cubic BaSrFeBiO₆ (F4̄3m) (under an applied pressure of 4 GPa) was studied in optB86b-vdW (remark: not the ground state), where its largest spin moment on one atom equals 2.408 μB.
Within DFT-r2SCAN, β-Mn₂V₂O₇ (+2% (100) biaxial strain) is found to have a largest spin moment on one atom of 4.377 μB, an energy relative to the unstrained cell of 4.878 meV/atom and a mean in-plane stress, positive in tension of 3.256 GPa. Experimentally, unstrained Mn2V2O7 (alpha, triclinic, P-1) has an ordered moment of 5.19 μB (single crystal, for Mn, 4 K, single-crystal neutron diffraction refinement).